Crystal; Space group; System; Theory; Remark; Volume per atom [A^3/atom]; experimental value
orthorhombic Mg5Y; Cmmm; -; MEAM (force field); -; 24; -
Ba2CuO3; Immm; -1% uniaxial strain along [001]; DFT-PBEsol; -; 16; -
La3Sb2Te; P-3m1; -; hybrid DFT (HSE06); -; 35; -
orthorhombic Cd3S2Se; Pmn2_1; -; Stillinger-Weber (force field); -; 26; -
Ir2PtNiAl2; P4mm; -; DFT (r2SCAN); -; 13; -
orthorhombic WRuCoNi; Pmmm; +1% (001) biaxial strain; hybrid DFT (HSE06); doubtful; 13; -
monoclinic KSePS; Cc; -; DFT-PBEsol; -; 28; -
cubic LiYPdGe; F-43m; -; BEEF-vdW; -; 18; -
YPd5Si; P4/mmm; -; DFT-PBEsol; -; 16; -
tetragonal ScRhNi2; P4/mmm; -; hybrid DFT (HSE06); doubtful: it relaxed to a cell whose proportions differ from the given one's by over 8%; 14; -
cubic Mg6In2N; Fm-3m; -; DFT (LDA); -; 19; -
V3Mo3Ge2; R32; -; HSEsol; -; 14; -
orthorhombic InAsO4; Cmcm; -; DFT-PBEsol; -; 13; -
tetragonal K2BeGeTe4; I-4; +2% (001) biaxial strain; DFT (r2SCAN); -; 34; -
PbGe8Si3; P3m1; at 4 GPa; PET-OMAD-S (machine-learned potential); -; 22; -
orthorhombic Y2AlSi2; Immm; -; OFR2; -; 20; volume 20.17 Å³/atom (diffraction)
monoclinic SrCaPt2Ga; C2; -; MACE-MPA-0 (machine-learned potential); -; 23; -
rhombohedral Mg2Hg2ZnS5; R3m; -; r2SCAN+rVV10; -; 23; -
Sc6Bi2SbS3; C2/m; -; DFT (LDA); -; 20; -
Sn2S3Te; P3m1; -; DFT (LDA); -; 24; -
hexagonal Ta2V3C2N3; P-6m2; -; DFT (r2SCAN); -; 10; -
tetragonal Rh3CuTi4; P4/mmm; -; DFT-PBEsol; -; 14; -
monoclinic Ca2Ga3Zn; Cm; -; hybrid DFT (HSE06); -; 21; -
rhombohedral HgBe4Se2Te3; R3m; -; hybrid DFT (HSE06); -; 22; -